{"formula": "SnHgSeTe", "sg": "P-6m2", "xc": "DFT (r2SCAN)", "density of states within about 0.2 eV of the Fermi level [states/eV per atom]": 0.159}
{"formula": "intermetallic RePd8", "sg": "I4/mmm, no. 139", "xc": "HSEsol", "density of states within about 0.2 eV of the Fermi level [states/eV per atom]": 0.539}
{"formula": "intermetallic NbNi2Mg", "sg": "P4/mmm, no. 123", "xc": "DFT-PBEsol", "density of states within about 0.2 eV of the Fermi level [states/eV per atom]": 0.723, "mean Fermi velocity [10⁵ m/s]": 3.246, "shear modulus (Hill average) [GPa]": 46.34, "Young's modulus (Hill average) [GPa]": 121.5, "elastic constant C11 [GPa]": 150.0, "elastic constant C12 [GPa]": 99.17}
{"formula": "Zr2CO", "sg": "R-3m", "case": "at 4 GPa", "xc": "DFT (LDA)", "density of states within about 0.2 eV of the Fermi level [states/eV per atom]": 0.289, "mean Fermi velocity [10⁵ m/s]": 7.009}
{"formula": "BaAuIn2Ge", "sg": "I4mm", "xc": "r²SCAN+D3(BJ)", "density of states within about 0.2 eV of the Fermi level [states/eV per atom]": 0.300}
{"formula": "TiGe2 (titanium germanide)", "sg": "Fddd, no. 70", "case": "on the lattice of TiSi2", "xc": "DFT-PBEsol", "density of states within about 0.2 eV of the Fermi level [states/eV per atom]": 0.334, "Drude plasma energy (mean over directions) [eV]": 5.270, "resistivity times mean free path, ρλ (mean over directions) [10⁻¹⁶ Ω m²]": 12.56}
{"formula": "intermetallic SrCaPdGa", "sg": "Amm2, no. 38", "xc": "rMS-RPBEl", "density of states within about 0.2 eV of the Fermi level [states/eV per atom]": 0.573, "mean Fermi velocity [10⁵ m/s]": 4.887}
{"formula": "Sc3AlO", "sg": "Pm-3m", "xc": "hybrid DFT (HSE06)", "density of states within about 0.2 eV of the Fermi level [states/eV per atom]": 0.511}
{"formula": "intermetallic LuZnGa2", "sg": "P4/mmm, no. 123", "xc": "DFT-PBEsol", "density of states within about 0.2 eV of the Fermi level [states/eV per atom]": 0.264, "mean Fermi velocity [10⁵ m/s]": 9.250, "shear modulus (Hill average) [GPa]": 60.22, "Young's modulus (Hill average) [GPa]": 146.1, "elastic constant C11 [GPa]": 151.6, "elastic constant C12 [GPa]": 47.49}
{"formula": "Mg2ScIn", "sg": "P4/mmm", "xc": "DFT-PBEsol", "density of states within about 0.2 eV of the Fermi level [states/eV per atom]": 0.564, "mean Fermi velocity [10⁵ m/s]": 5.488, "shear modulus (Hill average) [GPa]": 27.96, "Young's modulus (Hill average) [GPa]": 71.91, "elastic constant C11 [GPa]": 76.07, "elastic constant C12 [GPa]": 65.61}
{"formula": "Ti2Ni2GeSi", "sg": "P4mm", "xc": "DFT-PBEsol", "density of states within about 0.2 eV of the Fermi level [states/eV per atom]": 0.518, "shear modulus (Hill average) [GPa]": 89.02, "Young's modulus (Hill average) [GPa]": 227.6, "elastic constant C11 [GPa]": 257.7, "elastic constant C12 [GPa]": 115.3, "elastic constant C13 [GPa]": 118.3}
{"formula": "intermetallic Nb4CuAl", "sg": "I422, no. 97", "xc": "WC", "density of states within about 0.2 eV of the Fermi level [states/eV per atom]": 0.902}
{"formula": "SrTiNiAs2", "sg": "I-4m2", "xc": "SCAN+rVV10", "density of states within about 0.2 eV of the Fermi level [states/eV per atom]": 0.175}
{"formula": "TiTe3 (titanium telluride)", "sg": "P4/mmm, no. 123", "xc": "hybrid DFT (HSE06)", "density of states within about 0.2 eV of the Fermi level [states/eV per atom]": 0.291, "spin polarisation near the Fermi level [%]": 26.05, "elastic constant C11 [GPa]": 80.27, "elastic constant C12 [GPa]": 79.95, "elastic constant C13 [GPa]": 11.61, "elastic constant C33 [GPa]": 114.8}
{"formula": "Ta2Ti3N5 (tantalum titanium nitride)", "sg": "P-6m2, no. 187", "case": "on the lattice of Ta2W3N5", "xc": "DFT (r2SCAN)", "remark": "doubtful: two programs disagree under PBEsol", "density of states within about 0.2 eV of the Fermi level [states/eV per atom]": 0.276}
{"formula": "intermetallic Ru5Cu", "sg": "P-6m2, no. 187", "xc": "OFR2", "density of states within about 0.2 eV of the Fermi level [states/eV per atom]": 0.849}
{"formula": "Y2NBi", "sg": "P4/nmm, no. 129", "case": "+2% biaxial strain in the (110) plane", "xc": "HSE12+SOC", "density of states within about 0.2 eV of the Fermi level [states/eV per atom]": 0.025, "energy relative to the unstrained cell [meV/atom]": 10.46, "mean in-plane stress, positive in tension [GPa]": 3.448}
{"formula": "intermetallic YScCdAg", "sg": "F-43m, no. 216", "xc": "DFT (r2SCAN)", "density of states within about 0.2 eV of the Fermi level [states/eV per atom]": 0.759, "mean Fermi velocity [10⁵ m/s]": 4.400, "Drude plasma energy (mean over directions) [eV]": 4.542, "resistivity times mean free path, ρλ (mean over directions) [10⁻¹⁶ Ω m²]": 12.25}
{"formula": "antiperovskite La3InO", "case": "+1.5% uniaxial strain along [110]", "xc": "DFT (LDA)", "density of states within about 0.2 eV of the Fermi level [states/eV per atom]": 0.661}
{"formula": "GeSe", "sg": "Cmcm, no. 63", "xc": "hybrid DFT (HSE06)", "density of states within about 0.2 eV of the Fermi level [states/eV per atom]": 0.033}
{"formula": "intermetallic AgCuAl6", "sg": "Cmmm, no. 65", "xc": "WC", "density of states within about 0.2 eV of the Fermi level [states/eV per atom]": 0.300}
{"formula": "BaAgSi6 (barium silver silicide)", "sg": "P4/mmm, no. 123", "case": "on the lattice of BaAgGa6", "xc": "HISS+SOC", "remark": "doubtful", "density of states within about 0.2 eV of the Fermi level [states/eV per atom]": 0.312}
{"formula": "1T-PdSe2", "case": "-2% uniaxial strain along [0001]", "xc": "DFT (LDA)", "density of states within about 0.2 eV of the Fermi level [states/eV per atom]": 0.409, "mean Fermi velocity [10⁵ m/s]": 5.883, "energy relative to the unstrained cell [meV/atom]": 1.632, "uniaxial stress, positive in tension [GPa]": -1.404}
{"formula": "SbTe", "sg": "I4/mmm, no. 139", "xc": "rVV10", "density of states within about 0.2 eV of the Fermi level [states/eV per atom]": 0.403, "mean Fermi velocity [10⁵ m/s]": 11.24}
{"formula": "bcc Ta", "case": "-1.2% uniaxial strain along [111]", "xc": "WC", "density of states within about 0.2 eV of the Fermi level [states/eV per atom]": 1.368, "mean Fermi velocity [10⁵ m/s]": 5.913, "Drude plasma energy (mean over directions) [eV]": 8.901, "Drude plasma energy (in the basal plane) [eV]": 8.899, "Drude plasma energy (along c) [eV]": 8.906, "resistivity times mean free path, ρλ (mean over directions) [10⁻¹⁶ Ω m²]": 4.206, "lab value": "unstrained Ta (Im-3m): plasma energy 6.2 eV, plasma energy 7.2 eV (295 K, Drude fit)"}
{"formula": "YRh2PtB", "sg": "P4/mmm", "xc": "optB88-vdW", "density of states within about 0.2 eV of the Fermi level [states/eV per atom]": 0.062}
{"formula": "TiAs2", "sg": "P6422", "xc": "hybrid DFT (HSE06)", "remark": "doubtful", "density of states within about 0.2 eV of the Fermi level [states/eV per atom]": 0.417}
{"formula": "intermetallic PtAg2Cu3", "sg": "P2/m, no. 10", "xc": "hybrid DFT (HSE06)", "density of states within about 0.2 eV of the Fermi level [states/eV per atom]": 0.231}
{"formula": "intermetallic VPt", "sg": "P4/mmm, no. 123", "case": "+2% uniaxial strain along [001]", "xc": "optB88-vdW", "density of states within about 0.2 eV of the Fermi level [states/eV per atom]": 0.746, "mean Fermi velocity [10⁵ m/s]": 4.491, "energy relative to the unstrained cell [meV/atom]": 5.889, "uniaxial stress, positive in tension [GPa]": 6.488}
{"formula": "Lu2PdAg", "sg": "P4/mmm", "case": "+1% uniaxial strain along [110]", "xc": "hybrid DFT (HSE06)", "remark": "doubtful", "density of states within about 0.2 eV of the Fermi level [states/eV per atom]": 0.511, "mean Fermi velocity [10⁵ m/s]": 7.337}
{"formula": "Pb2Fe2OS2F2", "sg": "I4/mmm, no. 139", "case": "-3% biaxial strain in the (001) plane", "xc": "DFT-PBEsol", "density of states within about 0.2 eV of the Fermi level [states/eV per atom]": 0.580, "spin polarisation near the Fermi level [%]": -25.95, "largest spin moment on one atom [μB]": 2.650, "energy relative to the unstrained cell [meV/atom]": 15.26, "mean in-plane stress, positive in tension [GPa]": -4.894}
{"formula": "C2Si3", "sg": "R3m, no. 160", "xc": "DFT-PBEsol", "density of states within about 0.2 eV of the Fermi level [states/eV per atom]": 0.169}